InAlMo2O8 in P-3m1 by TPSS → V/N 17 Å³ per atom
LuZrTi2P2 in I4mm by PBEsol → V/N 17 Å³ per atom
Sr2LuFeO6 in Fm-3m by LAK (remark: not the ground state) → V/N 13 Å³ per atom
Ca2Ge3 in C2/m by PET-OMat-S (machine-learned potential) → V/N 25 Å³ per atom
PbTe2 in Pnnm by PBEsol → V/N 38 Å³ per atom
AgAl5 in P-3m1 by PBEsol → V/N 16 Å³ per atom
Rb2LaBiS4 in P2/m by PET-OMAD-S (machine-learned potential) → V/N 29 Å³ per atom
La2SH4 in R-3m by PBEsol → V/N 14 Å³ per atom
MgHgSe2 in C2/m by PBEsol → V/N 24 Å³ per atom
MgZn2S3 in P-3m1 by MACE-MPA-0 (machine-learned potential) → V/N 17 Å³ per atom
ScNbCr4 in F-43m by LDA → V/N 13 Å³ per atom
TbSCl in P4/nmm by SevenNet-0 (machine-learned potential) → V/N 21 Å³ per atom
InGa2Al3Sb6 in P3m1, under 3 GPa pressure by r²SCAN+D3(BJ)+SOC → V/N 28 Å³ per atom
Hf4RhIn in P4/mmm, +1.2% biaxial strain in the (001) plane by r²SCAN → V/N 20 Å³ per atom
antifluorite Mg2Si, [001] axis strained uniaxially by +1.2% by PBEsol → V/N 21 Å³ per atom; vs observed: unstrained Mg2Si (Fm-3m): volume = 21.22 Å³/atom (diffraction)
AlNbMo4 in P-3m1 by r²SCAN+rVV10 → V/N 16 Å³ per atom
MgSiO3 post-perovskite in Cmcm, [010] axis strained uniaxially by -2% by SCAN+rVV10 → V/N 8 Å³ per atom; vs observed: unstrained MgSiO3 (Pbca): volume = 10.39 Å³/atom (diffraction)
Nb2CoAl8 in P4/mmm by r²SCAN → V/N 15 Å³ per atom
AgIn2Sn2 in Fmm2 by HSE06 → V/N 25 Å³ per atom
InGaAl2N4 in P-42m by vdW-DF → V/N 13 Å³ per atom
PdAu2In in F-43m by HSE06 → V/N 18 Å³ per atom
LiCN in Pnma by PBEsol → V/N 18 Å³ per atom; vs observed: volume = 17.69 Å³/atom (diffraction)
Ba2TlNbO6 in Fm-3m by PBE0 → V/N 15 Å³ per atom
infinite-layer SrCuO2, [100] axis strained uniaxially by +1.5% by mBEEF → V/N 14 Å³ per atom